AgCuCl2 (space group R3m, no. 160) (P = 6 GPa) was studied in PET-OMAD-S (machine-learned potential) (remark: without LO-TO splitting), where its highest phonon wavenumber at q = 0 (without LO–TO splitting) equals 350 cm^-1.
Within PET-OMat-S (machine-learned potential), Hg5STe4 (space group I4/mmm, no. 139) is found to have an atomic volume of 28.0 Å^3/atom.
Ta4WS8 (space group P-3m1, no. 164) was studied in DFT-r2SCAN (remark: doubtful: it includes the strain energy of another functional's geometry), where its heat of formation equals -0.98 eV/atom.
Within DFT-PBEsol, Fe2Pt3Ni3 (space group Pmm2) (+1.6% biaxial strain in the (001) plane) is found to have a spin polarization near the Fermi level of -54.08 %, a highest spin magnetic moment among all atomic sites of 3.088 Bohr magnetons, a strain energy of 6.762 meV/atom and a mean in-plane stress (negative in compression) of 5.869 GPa.
Within rev-vdW-DF2, In2B2N3P (space group Pmm2, no. 25) (P = 2 GPa) is found to have a calculated Eg (direct) of 0.404 eV.
Within DFT-PBE, AuNi4In3 (space group P-6m2, no. 187) (remark: doubtful: it includes the strain energy of another functional's geometry) is found to have a heat of formation of 0.31 eV/atom.
Within revPBE, PdCd (space group P-6m2, no. 187) (keeping the AgCd lattice) is found to have a θD from the mean sound velocity of 177.5 K.
Within DFT-PBEsol, perovskite SrTaNO2 is found to have an average electron effective mass of 0.44 mₑ.
Within DFT-PBE, CdSnO3 (space group R32, no. 155) is found to have a heat of formation of -1.38 eV/atom.
Within DFT-PBEsol, CoNiGeSi (space group P21, no. 4) ((001)-plane biaxial strain: -2%) is found to have a length of lattice vector a of 4.415 angstrom, a lattice constant b of 4.435 angstrom, a unit cell dimension c of 4.628 angstrom, a theoretical density of 8.004 g/cm³, an avg. NN distance rNN of 2.312 angstrom and a shortest Co–neighbor distance in the first coordination shell of 2.281 angstrom.
Bi3Te2Se (space group P3m1) (+0.5% biaxial strain in the (0001) plane) was studied in GFN1-xTB (tight binding), where its atomic volume equals 29.6 Å^3/atom.
Within DFT-PBE, SnSi3O8 (space group P3m1, no. 156) is found to have a harmonic average of the effective mass of holes over crystal directions of 2.165 mₑ.
Within rigid-ion Morse (force field), ZrTi3O8 (space group C222, no. 21) ((010)-plane biaxial strain: -1.5%) is found to have a strain energy of 5.793 meV/atom and a mean in-plane stress (negative in compression) of -5.065 GPa.
CdZnO2 (space group P-4m2) (-1.2% biaxial strain in the (001) plane) was studied in PET-MAD-S 1.6 (machine-learned potential) (remark: without LO-TO splitting), where its highest phonon wavenumber at q = 0 (without LO–TO splitting) equals 514 cm^-1.
Within DFT-PBEsol, ZrRuN2 (space group P4/mmm, no. 123) (keeping the ZrCrN2 lattice) is found to have an elastic constant C12 of 341.8 GPa, an elastic constant C13 of 150.5 GPa, an elastic constant C33 of 685.4 GPa, an elastic constant C44 of 35.70 GPa, a highest spin magnetic moment among all atomic sites of 0.311 Bohr magnetons and a Hill-averaged Poisson ratio of 0.372.
Within DFT-PBEsol, Ni2Si (space group I4/mmm, no. 139) (keeping the Pt2Si lattice) (remark: without LO-TO splitting) is found to have a highest phonon wavenumber at q = 0 (without LO–TO splitting) of 253 cm^-1.
Within DFT-PBEsol, Ba2SrSn3O9 (space group P4/mmm) (-1.5% biaxial strain in the (001) plane) is found to have a length of lattice vector a of 4.043 angstrom, a unit cell dimension c of 12.42 angstrom, a theoretical density of 7.053 g/cm³, an avg. NN distance rNN of 2.198 angstrom, a shortest Ba–neighbor distance in the first coordination shell of 2.859 angstrom and a longest Ba bond length in the first coordination shell of 2.921 angstrom.
A 2D sheet of Ge2SSe was studied in HSE03, where its conduction band minimum below the vacuum level equals 3.21 eV.
InAuO (space group P-42m, no. 111) was studied in DFT-PBEsol, where its theoretical density equals 9.234 g/cm³ and its longest O bond length in the first coordination shell equals 2.192 angstrom.
Within DFT-r2SCAN, SrMgCoF6 (space group P-31c, no. 163) is found to have a magnetic moment per atom of 0.33 μ_B/atom.
CaZn3O4 (space group Amm2) (-2% biaxial strain in the (010) plane) was studied in mBJ, where its harmonic average of the effective mass of holes over crystal directions equals 1.226 mₑ.
Within DFT (LDA), orthorhombic MgSiN2 (space group Pna21, no. 33) is found to have a harmonic average of the effective mass of holes over crystal directions of 1.332 mₑ.
Cd4SSe2Te (space group P3m1, no. 156) (+2% (0001) biaxial strain, out-of-plane dimension fixed) was studied in PBE+D3 (remark: doubtful: the gap is so narrow that the bands may be crossed or inverted), where its calculated Eg (direct) equals 0.117 eV.
Within DFT-PBEsol, InGa3O6 (space group Cm, no. 8) is found to have an average electron effective mass of 0.21 mₑ.
HfTaMoC3 (space group C2/m, no. 12) was studied in PET-MAD-S 1.6 (machine-learned potential), where its G_VRH equals 138.0 GPa, its Hill-averaged Young's modulus equals 355.0 GPa, its highest zone-center phonon frequency of the computed cell equals 677.7 cm^-1 and its total energy with respect to the Imm2-ordered phase equals -4.200 meV/atom.
Experiment gives Si3N4 (β, P63/m) at ambient pressure a density of 3.1 g/cm³ (ceramic, hot-pressed). Within DFT-r2SCAN, willemite-II Si3N4 (P = 15 GPa) is found to have a theoretical density of 3.665 g/cm³, an avg. NN distance rNN of 1.716 angstrom and a shortest Si–X distance (X any atom) of 1.716 angstrom.
Within DFT-PBEsol, YMnCo (space group Imma, no. 74) (+2% (001) biaxial strain, out-of-plane dimension fixed) is found to have a DOS near EF (about ±0.2 eV) of 1.081 states/eV per atom, a spin polarization near the Fermi level of -5.81 %, a highest spin magnetic moment among all atomic sites of 2.351 Bohr magnetons, a strain energy of 9.005 meV/atom and a mean in-plane stress (negative in compression) of 4.437 GPa.
Experimentally, unstrained CaTiSiO5 (titanite, C2/c) has a density of 3.5 g/cm³. Within DFT-PBEsol, sphene (CaTiSiO5) (space group C2/c, no. 15) ((100)-plane biaxial strain: +4.5%) is found to have a length of lattice vector a of 6.535 angstrom, a lattice constant b of 9.093 angstrom, a unit cell dimension c of 7.369 angstrom, a theoretical density of 3.290 g/cm³, an avg. NN distance rNN of 1.818 angstrom and a shortest O–neighbor distance in the first coordination shell of 1.660 angstrom.
Within PET-OMat-S+D3(BJ) (machine-learned potential), CdHg3S4 (space group P3m1, no. 156) is found to have a heat of formation of -0.31 eV/atom.
Within GW (G₀W₀@LDA), rhombohedral KNbO3 (space group R3m) is found to have a calculated Eg (direct) of 4.513 eV.
Experimentally, LaCrO3 (Pm-3m) has a volume of 11.86 Å³/atom (diffraction). LaCrO3 (space group Pm-3m) was studied in AM05 (remark: not the ground state), where its atomic volume equals 11.4 Å^3/atom.
Within rev-vdW-DF2, Sn5Ge3O8 (space group Cm, no. 8) (remark: doubtful: the cell's symmetry or starting geometry may have kept it from a lower structure) is found to have an average electron effective mass of 0.39 mₑ.